Calculated properties

Experimentally, Cu2O (Pn-3m) has a hole mass of 0.58 m_e (cuprite).
Q: What does DFT (PBE) give for cuprite (Cu2O)?
A: The orientationally averaged effective hole mass (harmonic average) is 0.447 m0.

Task: estimate the DFT-LDA result for SnPt2S6 [P-31m] (+1% biaxial strain in the (0001) plane).
Answer: orientationally averaged effective hole mass (harmonic average) 0.674 m0

Task: estimate the r2SCAN meta-GGA result for CdInGaS4 [P222] (remark: doubtful).
Answer: orientationally averaged effective hole mass (harmonic average) 0.515 m0

Q: What does revPBE give for CdZnTe2 [P3m1] (+1.6% biaxial strain in the (0001) plane)?
A: The orientationally averaged effective hole mass (harmonic average) is 0.228 m0.

Task: estimate the DFT (PBE) result for CuMnO2 [P-1] (+1.5% uniaxial strain along [001]) (remark: doubtful).
Answer: orientationally averaged effective hole mass (harmonic average) 2.472 m0

Task: estimate the DFT-LDA result for CdMg2ZnS3Se [Cm] (+2.4% biaxial strain in the (001) plane).
Answer: orientationally averaged effective hole mass (harmonic average) 0.402 m0, elastic strain energy 4.577 meV/atom and average in-plane normal stress (+ tensile, − compressive) 1.323 GPa

Task: estimate the PBE+D3 result for InGa2AlSe6 [Cm] (remark: doubtful).
Answer: orientationally averaged effective hole mass (harmonic average) 0.723 m0

Experiment gives Se (P3221) a hole mass of 1.4 m_e (trigonal, density-of-states).
Task: estimate the DFT-LDA result for trigonal Se [P3221].
Answer: orientationally averaged effective hole mass (harmonic average) 0.445 m0